Crystal, Space group, System, Theory, Result, experiment
willemite-II Si3N4, I-43d, "neutral N vacancy, 28-atom cell", GGA-PBE, net spin moment of the cell 1 μB; largest spin moment on one atom 0.047 μB, -
NiCu, C2/m, "(0 0 1) facet, 4.2 Å thick film", AM05, density of states within about 0.2 eV of the Fermi level 1.432 states/eV per atom, -
Si3C, R-3m, "P substituting for C, 1 in 8", r²SCAN, lattice constant a 3.489 Å; lattice constant c 35.03 Å; mean distance from the doped site to its 4 nearest neighbours 2.331 Å; change in volume per atom 3.878 %, -
GaInO3, R32, -, r²SCAN, volume 11 Å³ per atom, GaInO3 (P63/mmc): volume 11.42 Å³/atom (diffraction)